Computed values

calcite-type scandium orthoborate, temperature: 300
functional: HSE
c-axis κ_l at T = 300 K obtained by solving the BTE at the HSE06 level: 17.70 W/(m K)
measured: thermal conductivity = 23 W/(m K) (along c, 300 K, absolute steady-state longitudinal heat flow)

orthorhombic SnTi2O6 (Pbcn, No. 60), temperature: 300, grain: 20
functional: HSE
c-axis κ_l at T = 300 K obtained by solving the BTE at the HSE06 level: 7.55 W/(m K)

1:2 ordered perovskite barium magnesium tantalum oxide, temperature: 300
functional: HSE
c-axis κ_l at T = 300 K obtained by solving the BTE at the HSE06 level: 5.04 W/(m K)

scheelite calcium wolframate, temperature: 300
functional: HSE
c-axis κ_l at T = 300 K obtained by solving the BTE at the HSE06 level: 2.30 W/(m K)
measured: thermal conductivity = 4.6 W/(m K) (single crystal)

tetrarooseveltite (bismuth orthoarsenate), temperature: 300
functional: HSE
c-axis κ_l at T = 300 K obtained by solving the BTE at the HSE06 level: 1.47 W/(m K)

La2ReO5 (I4/m), temperature: 300
functional: HSE
c-axis κ_l at T = 300 K obtained by solving the BTE at the HSE06 level: 5.48 W/(m K)

orthorhombic ZrHf2N4 (Cmcm, No. 63), temperature: 300
functional: HSE
c-axis κ_l at T = 300 K obtained by solving the BTE at the HSE06 level: 8.09 W/(m K)

hexagonal Ca3SbBO3 (P63/mmc, No. 194), temperature: 300
functional: HSE
c-axis κ_l at T = 300 K obtained by solving the BTE at the HSE06 level: 2.47 W/(m K)

monoclinic KVO2(SeO4)·H2O (P21/c, No. 14), temperature: 300
functional: HSE
c-axis κ_l at T = 300 K obtained by solving the BTE at the HSE06 level: 1.43 W/(m K)

rock-salt cadmium monoxide, temperature: 300
functional: HSE
c-axis κ_l at T = 300 K obtained by solving the BTE at the HSE06 level: 9.77 W/(m K)

orthorhombic ZnMgSe2 (Pmn21, No. 31), temperature: 300
functional: HSE
c-axis κ_l at T = 300 K obtained by solving the BTE at the HSE06 level: 12.56 W/(m K)

cubic magnesium monoxide (Fm-3m, No. 225), temperature: 300
functional: HSE
c-axis κ_l at T = 300 K obtained by solving the BTE at the HSE06 level: 54.32 W/(m K)
measured: thermal conductivity = 37.7 W/(m K) (cubic, 311 K)